r2SCAN meta-GGA predicts that Au2ZnGeSe4 (I-4, tetragonal) has a formation energy of -0.25 eV per atom.
Measurements on Nb2Pt (P42/mnm) find a band gap of 0 eV (a metal, no gap). rMS-RPBEl predicts that Nb2Pt (I4/mcm, tetragonal) has a computed band gap of 0.00 eV.
HSE06 hybrid DFT gives Pt2Si2SO5 (Cm, monoclinic) (remark: doubtful: it includes the strain energy of another functional's geometry) a formation energy of -1.37 eV per atom.
r2SCAN+D3(BJ) predicts that Hf2PtSe3Te3 (Cm) (-3% uniaxial strain along [010], other dimensions held) (remark: without LO-TO splitting) has a highest zone-center phonon of 224 cm⁻¹.
DFT (PBEsol) gives Li4CuNI2 (Immm) a formation energy of -0.83 eV per atom.
DFT (PBEsol) gives ScGa4AlSb6 (P3m1, trigonal) a formation energy of -0.14 eV per atom.
DFT (PBEsol) predicts that Rb2ThAu2Se4 (C2/m, monoclinic) (remark: without LO-TO splitting) has a highest zone-center phonon of 182 cm⁻¹.
B3LYP gives In4AlAs5 (Imm2, orthorhombic) a computed smallest direct gap of 0.908 eV.
HSE06+D3 predicts that Cu2TeI6 (R-3, rhombohedral) has a computed band gap of 2.11 eV.
HSE06 hybrid DFT predicts that Ca6InGaO2 (Fm-3m) (at 2 GPa) has a density of states within about 0.2 eV of the Fermi level of 0.582 states/eV per atom.
DFT (PBEsol) gives NaO3 (P21, monoclinic) a density of states within about 0.2 eV of the Fermi level of 1.157 states/eV per atom.
r2SCAN meta-GGA predicts that MgScCu (I4mm, tetragonal) has a formation energy of -0.13 eV per atom.
r2SCAN meta-GGA gives InAlBP3 (Cm) (+2.4% uniaxial strain along [010]) a volume of 18.9 Å³ per atom.
DFT (PBEsol) gives Na2MgTiTe4 (P2/m, monoclinic) a bulk modulus of 34 GPa.
GFN1-xTB (tight binding) gives WMoS4 (P-6m2, hexagonal) (-3% uniaxial strain along [11-20], other dimensions held) (remark: doubtful: it relaxed to a cell whose proportions differ from the given one's by over 8%) a lowest optical phonon at the zone centre (negative if imaginary) of 23.45 cm⁻¹.
MS-B86bl predicts that Zn2CdC3N6 (C2/m) has an energy of mixing from CdCN2 and ZnCN2 in the R-3m structure of 10.49 meV/atom.
HISS gives ZnFeSb (P4/nmm, tetragonal) (on the lattice of CuFeSb) a computed band gap of 0.00 eV.
HSE06 hybrid DFT gives Sn3S3Se2Te (P3m1, trigonal) a computed band gap of 0.00 eV.
PET-OMat-S (machine-learned potential) gives Rb2LiBi (Cmcm, orthorhombic) (+2% biaxial strain in the (001) plane) an energy relative to the unstrained cell of 1.985 meV/atom and a mean in-plane stress, positive in tension of 0.367 GPa.
r2SCAN+rVV10 predicts that VWS2Se2 (Cm, monoclinic) (on the lattice of MoWS2Se2) has a mean distance to the nearest neighbour of 2.400 Å and a mean distance from the V site to its 6 nearest neighbours of 2.420 Å.
HSE06 hybrid DFT predicts that Cu2MnSiSe4 (I-42m) (+1.6% biaxial strain in the (001) plane) has a lattice constant a of 5.770 Å, a lattice constant c of 10.75 Å, a density of 4.880 g/cm³, a mean distance to the nearest neighbour of 2.373 Å, a shortest distance from Se to its first shell of neighbours of 2.299 Å and a longest distance from Se to its first shell of neighbours of 2.605 Å.
PET-OMat-S (machine-learned potential) predicts that CoAl (P213, cubic) has a volume of 12.1 Å³ per atom.
When GaAs (P63mc) is measured, the highest zone-centre phonon is 267 cm⁻¹ (nanostructure, Raman scattering at room temperature). HSE06 hybrid DFT gives wurtzite GaAs (P63mc, hexagonal) (+3% biaxial strain in the (11-20) plane, other dimensions held) (remark: without LO-TO splitting) a highest zone-center phonon of 255 cm⁻¹.
HSE03 gives Mn2C (I4/mcm, tetragonal) (remark: doubtful: it relaxed to a cell whose proportions differ from the given one's by over 8%) a computed band gap of 0.00 eV.
PET-OMAD-S+D3(BJ) (machine-learned potential) gives GeTiO4 (Cmmm, orthorhombic) a lowest optical phonon at the zone centre (negative if imaginary) of 97.27 cm⁻¹, a mean lattice thermal conductivity at 300 K of 23.11 W/(m K) and a mean lattice thermal conductivity at 300 K with a single isotope of each element of 23.59 W/(m K).
DFT (PBEsol) predicts that VMo2SiC4 (P3m1, trigonal) has a density of states within about 0.2 eV of the Fermi level of 0.402 states/eV per atom, a shear modulus (Hill average) of 60.41 GPa, a Young's modulus (Hill average) of 165.5 GPa, an elastic constant C13 of 165.3 GPa, an elastic constant C33 of 211.3 GPa and an elastic constant C44 of 74.80 GPa.
r2SCAN+D3(BJ) gives Ag2N2C2SO (Pm, monoclinic) a highest zone-centre vibration of the computed cell of 2250 cm⁻¹.
Experiment gives ScAl3C3 (P63/mmc) a = 3.355, c = 16.776 Å (diffraction). r2SCAN meta-GGA predicts that ScAl3C3 (P63/mmc, hexagonal) has a lattice constant a of 3.346 Å, a lattice constant c of 16.72 Å, a density of 3.317 g/cm³ and a mean distance to the nearest neighbour of 2.060 Å.
LAK predicts that W4Cu3 (P6/mmm, hexagonal) has a density of states within about 0.2 eV of the Fermi level of 0.766 states/eV per atom.
PET-OMat-S+D3(BJ) (machine-learned potential) predicts that In2AlGaS4 (C2, monoclinic) has a volume of 23.2 Å³ per atom.
rVV10 predicts that 1T-SiTe2 (P-3m1, trigonal) (-1.2% biaxial strain in the (0001) plane) has a volume of 28.3 Å³ per atom.
AM05 gives Ti2RuAl3 (P3m1, trigonal) a density of states within about 0.2 eV of the Fermi level of 0.954 states/eV per atom.